Computed values

ZnV2N [R-3m] | r2SCAN | V/N: 11.5 Å3/atom
orthorhombic NiGe [Pnma] | MACE-MPA-0 (machine-learned potential) | V/N: 13.7 Å3/atom; vs expt.: volume 13.40 Å³/atom (diffraction)
L12 Pt3Ag [Pm-3m] | EAM (force field) | V/N: 15.1 Å3/atom; vs expt.: volume 14.83 Å³/atom (diffraction)
Zn3AuIr2 [P2/m] | PBEsol (remark: doubtful: it relaxed to a cell whose proportions differ from the given one's by over 8%) | V/N: 13.9 Å3/atom
CuPt3Y2 [P6_3/mmc] | SevenNet-l3i5 (machine-learned potential) | V/N: 18.6 Å3/atom
Al3MnY [Pm-3m] | WC | V/N: 18.4 Å3/atom
NiCu3PdSc [R3m] | PET-OMat-S (machine-learned potential) | V/N: 13.5 Å3/atom
NiCo3 [Pm-3m] | MEAM (force field) | V/N: 11.0 Å3/atom
V2CrCo [P4/mmm] | r2SCAN (remark: doubtful) | V/N: 12.1 Å3/atom
scheelite NbYO4 | r2SCAN | V/N: 12.4 Å3/atom; vs expt.: NbYO4 (C2/c): volume 12.36 Å³/atom (diffraction)
Al2Cu3Ag2 [C2/m] | r2SCAN | V/N: 13.9 Å3/atom
Sn2CuLi2 [I4_1/amd] | PBEsol | V/N: 18.4 Å3/atom
Ni3PtCo3 [P6_3/m] | EAM (force field) | V/N: 11.3 Å3/atom
rock-salt LaTe [Fm-3m] | r2SCAN | V/N: 34.2 Å3/atom; vs expt.: volume 33.32 Å³/atom (diffraction)
AlAg3Ba4 [Pmm2] | PET-OMat-S (machine-learned potential) | V/N: 37.4 Å3/atom
FeNb2 [I4/mmm] | MEAM (force field) | V/N: 15.7 Å3/atom